Calculated properties

With DFT (r2SCAN), we obtain for rhombohedral Al3SbO7 (R3m) an effective mass of electrons of 0.53 m_e. Calculations on tetragonal FePd7 (I4/mmm) with HSEsol yield a density of states N(E) averaged over approximately E_F ± 0.2 eV of 0.470 states/eV per atom, an electron spin polarization in an energy window around E_F of -57.34 % and a highest spin moment of any atom of 3.815 μB. Calculations on tetragonal Cs2TlCl5 (I4mm) (uniaxial strain ∥ [110]: +1.5%, transverse dimensions constant) with LAK yield a calculated band gap E_g of 2.53 eV. With rVV10, we obtain for hexagonal palladium monotelluride a V/N of 22.7 Å³/atom. Measurements on it find a volume of 21.17 Å³/atom (diffraction). Calculations on tetragonal Gd2Ag2In (P4/mbm) with DFT (PBEsol) yield a heat of formation of -0.41 eV atom⁻¹. Calculations on ScTiPbN (P-3m1) with DFT (PBEsol) yield a C33 of 220.4 GPa, a C44 of 63.69 GPa, a Poisson's ratio (Hill) of 0.245, a speed of sound (longitudinal, polycrystalline) of 5.195 km s⁻¹, a transverse sound velocity v_t of the polycrystalline aggregate of 3.017 km s⁻¹ and a θ_D from elastic constants of 396.3 K. Calculations on cubic RhCu7 (Fm-3m) (biaxially strained by +1% in the (001) plane) with GFN1-xTB (tight binding) yield an elastic strain energy of 0.626 meV/atom and an average of the two in-plane principal stresses (tension taken as positive) of 0.643 GPa. With SevenNet-0+D3(BJ) (machine-learned potential), we obtain for Cu2GaAlS4 (I-4) (+3% uniaxial strain along [110]) a V/N of 18.3 Å³/atom. Calculations on scheelite-type hafnium germanate (+2.25% shear, axes [110] and [001]) with DFT (r2SCAN) yield an elastic strain energy of 1.385 meV/atom and a shearing stress (τ) of 1.888 GPa. With BLYP+D3(BJ), we obtain for triclinic GaB4As3PSb (P1) (under 6 GPa) a harmonic mean of the directional hole effective masses of 0.240 m_e. With DFT (r2SCAN), we obtain for tetragonal CoNi5Al2 (I4/mmm) a heat of formation of -0.37 eV atom⁻¹. Calculations on tetragonal ordered Cd0.2Zn0.8S0.4Se0.6 (I-4m2) with hybrid DFT (HSE06) yield a heat of formation of -0.85 eV atom⁻¹.